Calculated properties

| Formula | Space group | System | Method | Remark | Result | experimental value |
|---|---|---|---|---|---|---|
| iridium | - | - | DFT-r2SCAN | - | bulk modulus 378 GPa | bulk modulus 355 GPa |
| Ni7CuN2 | P4/mmm, No. 123 | - | r2SCAN+SOC | - | net magnetic moment 0.31 μB per atom | - |
| Zr5Zn | P4/mmm, No. 123 | - | DFT (LDA) | - | density of states within about 0.2 eV of the Fermi level 1.178 states/eV per atom | - |
| Ba3CaTe2Se2 | Pm, No. 6 | - | HSE12s | doubtful: it includes the strain energy of another functional's geometry | energy relative to the Cmmm order -38.52 meV/atom | - |
| Nb3CuFe2 | P4/mmm, No. 123 | - | rSCAN | - | density of states within about 0.2 eV of the Fermi level 0.832 states/eV per atom; spin polarisation near the Fermi level 34.65 %; largest spin moment on one atom 1.938 μB | - |
| Hf6MnAsP | P-6, No. 174 | ferromagnetic | DFT-r2SCAN | doubtful | largest spin moment on one atom 1.865 μB | - |
| Lu3GaO | Pm-3m, No. 221 | - | DFT-r2SCAN | - | bulk modulus 99 GPa | - |
| BeCdSeTe | P-4m2, No. 115 | - | PET-OMat-S (machine-learned potential) | - | volume 25.9 Å³ per atom | - |
| Ta2Co2AlSb | I-42d, No. 122 | - | vdW-DF2 | - | calculated smallest direct gap 0.845 eV | - |
| CdMg3Te4 | Pmm2, No. 25 | - | HSE06+BSE | - | median energy of the optical transitions 4.404 eV | - |
| Cu2ZnSi2 | C2/m | - | HSEsol | - | density of states within about 0.2 eV of the Fermi level 0.224 states/eV per atom | - |
| SnPt4S4Se6 | P3m1 | - | rev-vdW-DF2 | - | formation energy -0.40 eV per atom | - |
| LuSb2O4Cl | P4/mmm, No. 123 | - | HSE12 | - | calculated band gap 2.00 eV | - |
| FePtNi4 | C2/m, No. 12 | - | DFT-r2SCAN | - | density of states within about 0.2 eV of the Fermi level 0.638 states/eV per atom; spin polarisation near the Fermi level -55.63 %; largest spin moment on one atom 3.147 μB | - |
| CaPdSi3 | Cmmm, No. 65 | fixed CaNiSi3 cell | DFT-HSE06 | - | calculated band gap 0.00 eV | - |
| PbSbSe2I | C2/m, No. 12 | at p = 6 GPa | DFT-r2SCAN | - | calculated band gap 0.91 eV | - |
| WMoAuAl5 | Pmm2 | - | r2SCAN-L | - | density of states within about 0.2 eV of the Fermi level 0.191 states/eV per atom | - |
| molybdenum iron boride | P4/mbm, No. 127 | +1.6% (110) biaxial strain | DFT-r2SCAN | - | lattice constant a 5.792 Å; lattice constant c 3.193 Å; density 8.355 g/cm³; mean distance to the nearest neighbour 2.134 Å; shortest distance from Mo to its first shell of neighbours 2.331 Å; longest distance from Mo to its first shell of neighbours 2.364 Å | unstrained Mo2FeB2 (Si2U3 type, P4/mbm): a = 5.782, c = 3.148 Å; unstrained Mo2FeB2 (P4/mbm): density 8.441 g/cm³ |
| CdGeO3 | R-3c | at 20 GPa | PBEsol+D3 | - | mean electron effective mass 0.22 electron masses | - |
| C6H4BrNO | P21, No. 4 | at p = 4 GPa | rVV10 | - | volume 9.7 Å³ per atom | C6H4BrNO (P21) at ambient pressure: volume 11.84 Å³/atom (100 K, diffraction) |
| Nb3CoNi2Si3 | P3m1, No. 156 | - | SevenNet-0 (machine-learned potential) | - | elastic constant C11 165.4 GPa; elastic constant C12 119.0 GPa; elastic constant C13 128.9 GPa; elastic constant C33 199.6 GPa; elastic constant C44 -67.48 GPa | - |
| C20H13Br2Sb | P-1, No. 2 | - | r2SCAN+D3(BJ) | - | volume 11.8 Å³ per atom | - |
| nickel metaborate | C2/c, No. 15 | parallel spins | DFT-r2SCAN | - | largest spin moment on one atom 1.691 μB | - |
| SrCa5Te6 | C2/m, No. 12 | - | DFT-PBEsol | doubtful | mean electron effective mass 0.34 electron masses | - |
| Cs2LiCrH6 | P-3m1 | spins alternating (10-11) planes | SOGGA | - | largest spin moment on one atom 2.860 μB; energy relative to the ferromagnetic start -0.58 meV per Cr atom | - |
| Hg3TeSe2 | Cmc21, No. 36 | -1% strain applied along the [001] axis | DFT-PBEsol | - | energy relative to the unstrained cell 0.570 meV/atom; uniaxial stress, positive in tension -0.582 GPa | - |
| WTeO6 | Cmmm | +0.8% biaxial strain in the (100) plane | DFT-r2SCAN | - | energy relative to the unstrained cell 2.570 meV/atom; mean in-plane stress, positive in tension 3.833 GPa | - |
| GdNiSi | I41md, No. 109 | - | DFT-r2SCAN | - | volume 18.4 Å³ per atom | - |
| orthorhombic SZO | Pnma, No. 62 | -1.2% strain applied along the [100] axis | DFT-HSE06 | - | calculated band gap 5.31 eV | - |
| MoNi2 | P6/mmm, No. 191 | - | MACE-MPA-0 (machine-learned potential) | - | formation energy -0.05 eV per atom | - |
| MgPbMn2Te4 | R3m, No. 160 | - | HLE17 | not the ground state | largest spin moment on one atom 4.537 μB | - |
| CoNi2Al | P4/mmm, No. 123 | - | DFT-PBEsol | - | calculated band gap 0.00 eV | - |